Simulation summary

Ga4Sb3As (space group P-43m), -1% uniaxial strain along [001] / DFT-PBEsol / volume: 27 Å³ per atom
TaSrSe2 (space group P-6m2) / PET-OMAD-S (machine-learned potential) / volume: 26 Å³ per atom
TiCu3O4 (titanium copper oxide) (space group No. 10), under 1.5 GPa / DFT-r2SCAN / volume: 11 Å³ per atom
WMo (space group Cmmm) / RPBE / volume: 16 Å³ per atom
BaIn2 (space group P4/nmm), -4.5% uniaxial strain along [110] / DFT-r2SCAN / volume: 34 Å³ per atom
TiMoCoAl intermetallic (space group No. 47), under biaxial strain of +3% in the (010) plane / WC / volume: 14 Å³ per atom
Pd4Au3Ag intermetallic (space group No. 12), under biaxial strain of +1.5% in the (100) plane / EAM (force field) / volume: 16 Å³ per atom
Co3Ag intermetallic (space group No. 47) / DFT-PBEsol / volume: 12 Å³ per atom
Zr3Fe4Sb2 (space group P-62m) / DFT-PBE / volume: 17 Å³ per atom
ScAlO3 (space group C2/c), at 8 GPa / rigid-ion Morse (force field) / volume: 9 Å³ per atom [experimental value: ScAlO3 (Pnma) at ambient pressure: volume 9.30 Å³/atom (293 K, diffraction)]
TiWMoHfO8 (space group No. 47), under biaxial strain of -1% in the (100) plane / PET-OMat-S (machine-learned potential) (remark: doubtful: it relaxed to a cell whose proportions differ from the given one's by over 8%) / volume: 12 Å³ per atom
C36 Co2Ti, -2% [0001] uniaxial strain / DFT-PBEsol / volume: 12 Å³ per atom [experimental value: unstrained Co2Ti (Fd-3m): volume 12.55 Å³/atom (diffraction)]
1T-SnSSe / r²SCAN+rVV10 / volume: 25 Å³ per atom
CrHf3C2N2 (space group No. 99), under biaxial strain of +1% in the (001) plane / DFT-PBE / volume: 12 Å³ per atom
cubic diamond (carbon), under 12 GPa / WC / volume: 6 Å³ per atom [experimental value: C (Fd-3m) at ambient pressure: volume 5.67 Å³/atom (293 K, diffraction)]
Ta2NbVO10 (tantalum niobium vanadium oxide) (space group No. 6), +2% [100] uniaxial strain / MACE-MPA-0 (machine-learned potential) / volume: 14 Å³ per atom
ordered W0.25Mo0.75O3 (space group No. 6), under biaxial strain of +2.4% in the (001) plane / rVV10 / volume: 13 Å³ per atom
rhombohedral Sb (space group R-3m), +2% biaxial strain in the (0001) plane / PBE+D3(BJ) / volume: 30 Å³ per atom [experimental value: unstrained Sb (R-3m): volume 30.20 Å³/atom (diffraction)]
Hf2N2S (space group P63/mmc) / SevenNet-l3i5 (machine-learned potential) / volume: 14 Å³ per atom
Cd4SSe2Te (space group Pm), +2% biaxial strain in the (001) plane / DFT-PBEsol / volume: 29 Å³ per atom
In3ScO6 (space group R3) / SevenNet-0 (machine-learned potential) / volume: 13 Å³ per atom
zinc-blende aluminum monophosphide, under biaxial strain of +0.75% in the (001) plane / DFT-PBE / volume: 21 Å³ per atom
MgS (magnesium monosulfide) (space group No. 186) / DFT-PBEsol / volume: 23 Å³ per atom [experimental value: MgS (Fm-3m): volume 17.61 Å³/atom (diffraction)]
Ca2OsH6 (space group Fm-3m) / DFT-PBEsol / volume: 10 Å³ per atom